Simulation summary

## ordered Sn0.5Ge0.5Se (Pmc2_1), 2D form, 3 layers
PBEsol results
remark: doubtful
conduction band minimum below the vacuum level: 4.37 eV

## WMoS2Te2 (Cm), 2D form, 1 layer
HSE06@PBE results
conduction band minimum below the vacuum level: 3.44 eV

## InS (R3m), sheet, 4 layers
revPBE+D3(BJ) results
remark: doubtful
conduction band minimum below the vacuum level: 4.68 eV

## Mg2ZnCl6, Se incorporated on the Cl sublattice (SeCl) (next to 1 Mg and 2 Zn) in a sheet, 1 in 18
HSE06@PBE results
remark: doubtful
conduction band minimum below the vacuum level: 6.30 eV

## HfO2, slab cut parallel to the (100) plane, about 9 Å thick
LDA results
conduction band minimum below the vacuum level: 2.38 eV

## beta-Ga2O3(100), 17.9 Å film
vdW-DF2 results
conduction band minimum below the vacuum level: 5.27 eV
experiment: electron affinity 4 eV (single crystal, (100) face, photoemission spectroscopy)

## Bi2Sb2STe5 (Pm), 2D form, 2 layers
LDA results
remark: doubtful
conduction band minimum below the vacuum level: 5.03 eV

## CuPt-ordered GaP0.5As0.5(11-20), 7.8 Å film
PBEsol results
conduction band minimum below the vacuum level: 4.14 eV